Computed values

Crystal & Symmetry & System & Method & Calculated E$_{gap}$ [eV] & lab value \\
\hline
cubic NbCo$_2$Cu & Fm$\bar{3}$m, #225 & -1.5% equibiaxial strain in (001) & DFT-PBEsol & 0.00 & - \\
tetragonal ZrNi$_2$Si$_2$ & I4/mmm, #139 & in the TaNi$_2$Si$_2$ lattice & DFT (LDA) & 0.00 & - \\
hexagonal HfIrGe & P$\bar{6}$m2, #187 & - & DFT-HSE06 & 0.00 & HfIrGe (Pnma): band gap = 0 eV (a metal, no gap) \\
PtCu2In & I-4m2 & - & r2SCAN+SOC & 0.00 & - \\
triclinic Bi$_4$O$_7$ & P$\bar{1}$, #2 & +1% equibiaxial strain in (001) & DFT-HSE06 & 2.20 & unstrained Bi4O7 (P-1): band gap = 1.82 eV (powder, UV-vis diffuse reflectance) \\
orthorhombic W$_5$Ru$_3$ & Cmmm, #65 & - & SCAN+rVV10 & 0.00 & - \\
orthorhombic MgAgAsO$_4$ & Cmcm, #63 & - & PBEsol+D3(BJ) & 1.15 & - \\
PbMgSSe & R3m & - & DFT-HSE06 & 1.29 & - \\